Q: What does r2SCAN+rVV10 give for the (201) facet of tetragonal CdAs4 in P41212 (remark: may be polar)?
A: The specific surface energy is 0.68 J/m2.

Task: estimate the r2SCAN+U result for orthorhombic Li2ZnTiO4 in Pmn21 (temperature: 300).
Answer: largest eigenvalue of κ_lat (r2SCAN+U, phonon BTE, T = 300 K) 18.33 W/(m K), average lattice thermal conductivity of the isotopically pure crystal at room temperature (BTE, r2SCAN+U) 14.63 W/(m K), Γ_4ph/Γ_total of heat-carrying phonons at room temperature (r2SCAN+U, BTE) 5.5 %, Λ_50 (r2SCAN+U phonon BTE, 300 K) 68.3 nm, κ_L along a at room temperature (BTE, r2SCAN+U) 18.33 W/(m K) and b-axis κ_L at room temperature from the phonon BTE with r2SCAN+U 9.50 W/(m K)

Task: estimate the r²SCAN result for CsNa2Sn2Cl7 in Fmm2.
Answer: total magnetic moment per atom 0.00 μB per atom

Q: What does r²SCAN give for rhombohedral Sc2VMoC4 in R-3m?
A: The mass per unit volume is 5.44 g/cm^3, the formation energy with respect to competing phases is 43 meV per atom and the density of states at the Fermi energy is 0.28 per eV per atom.

Q: What does HSEsol give for trigonal Pb4CuSe4I in P3m1?
A: The calculated electronic band gap is 0.89 eV.

Q: What does DD-RSH-CAM with spin-orbit coupling give for orthorhombic CsNaCaI3Br in Pnma?
A: The calculated electronic band gap is 5.62 eV.

Q: What does r²SCAN give for AlF3 in Cmcm?
A: The calculated electronic band gap is 8.91 eV.
Experimentally, AlF3 (R-3c) has a band gap of 11.0 eV (approximate value).

Q: What does r²SCAN give for ilmenite-type MgGeO3 in R-3 (temperature: 300, grain: 20)?
A: The lattice contribution to the thermal conductivity at room temperature, maximized over direction (Boltzmann equation, r2SCAN functional) is 18.10 W/(m K), the κ_L (avg., isotopically pure, 300 K, r2SCAN-BTE) is 17.43 W/(m K), the 4-phonon to total scattering rate ratio for heat-carrying modes (phonon BTE, r2SCAN, 300 K) is 2.8 %, the MFP below which phonons contribute 50% of κ_lat at room temperature (r²SCAN, BTE) is 66.5 nm, the κ_L along a at room temperature (BTE, r2SCAN) is 18.10 W/(m K) and the κ_L along b at room temperature (r2SCAN, phonon BTE) is 18.10 W/(m K).

Q: What does r2SCAN+rVV10 give for cubic Zn7CoTe8 in F-43m (temperature: 300, grain: 50)?
A: The 4-phonon to total scattering rate ratio for heat-carrying modes (phonon BTE, r2SCAN, 300 K) is 20.9 %.

Task: estimate the r²SCAN result for Fe6Si6H in P21.
Answer: shear modulus 133 GPa and Young's modulus 332 GPa

Q: What does r2SCAN+U give for langasite Ba3Fe3TaSi2O14?
A: The incompressibility is 93 GPa.

Q: What does r2SCAN+rVV10 give for hexagonal Sc2Hf3GaSb3 in P63/mcm?
A: The total magnetic moment per atom is 0.00 μB per atom.

Task: estimate the r²SCAN result for trigonal Ta4Be2C5 in P-3m1.
Answer: mass per unit volume 12.13 g/cm^3, formation energy with respect to competing phases 25 meV per atom, energy of cohesion 7.60 eV/atom and density of states at the Fermi energy 0.25 per eV per atom

Task: estimate the r²SCAN result for coesite (silica) (remark: without LO-TO splitting).
Answer: top zone-centre optical mode 1226 1/cm
Experiment gives SiO2 (rutile (stishovite), P42/mnm) a highest zone-centre phonon of 967 cm⁻¹ (Raman scattering).

Task: estimate the r2SCAN+rVV10 result for the (11-20) facet of trigonal thallium triiodide in P-3c1.
Answer: specific surface energy 0.22 J/m2

Q: What does r2SCAN+U+rVV10 give for orthorhombic PbCu2O3 in Pmmn?
A: The shear modulus is 27 GPa and the Young's modulus is 70 GPa.

Q: What does r²SCAN give for monoclinic BeCo2N2 in Pm (NM calculation)?
A: The mass per unit volume is 6.07 g/cm^3, the energy of cohesion is 4.54 eV/atom and the density of states at the Fermi energy is 0.441 per eV per atom.

Task: estimate the r²SCAN result for the (11-26) facet of rhombohedral tristrontium aluminate in R-3c.
Answer: specific surface energy 1.31 J/m2

Task: estimate the HSE06 result for LiCu2TaS4 in P-42m.
Answer: calculated E_g^dir 3.30 eV

Task: estimate the Boltzmann equation in r2SCAN result for MgBe2O3 in Pnma.
Answer: coherence fraction κ_C/(κ_P + κ_C) at room temperature from r2SCAN BTE calculations 1.44 %, lattice thermal conductivity anisotropy ratio κ_max/κ_min at room temperature (BTE, r2SCAN) 1.12, lowest directional κ_L at room temperature (r2SCAN, phonon BTE) 31.53 W/(m K), mean relative spectral width of the phonon modes at room temperature from Boltzmann transport theory at the r²SCAN level 0.64 % and avg. lattice thermal conductivity (LTC) at room temperature with the r2SCAN meta-GGA 33.8 W/(m K)

Q: What does r²SCAN give for rhombohedral KNaCu6S4 in R-3m?
A: The electronic contribution to the dielectric constant from r2SCAN is 6.09.

Task: estimate the a calculation of effective masses (r2SCAN on HSE06's structure, without spin-orbit coupling) result for triclinic Zr3SnO8 in P1.
Answer: DOS effective mass of electrons m_de 1.32 m₀, DOS effective mass m_d* for holes 6.40 m₀, mean hole effective mass m_h* 3.24 m₀, closest approach in energy of the next band to the lowest conduction band in the vicinity of the CBM 0.68 eV, smallest principal value of the conduction-band effective mass tensor 0.96 m₀ and effective electron mass m_n* in the direction of largest mass 2.02 m₀

Q: What does PBEsol give for the (11-22) facet of trigonal Fe3CoSi4 in P3?
A: The specific surface energy is 2.66 J/m2.

Q: What does r²SCAN give for the (111) facet of tetragonal ScZrNi4B4C2 in P4mm (NM calculation)?
A: The specific surface energy is 2.01 J/m2.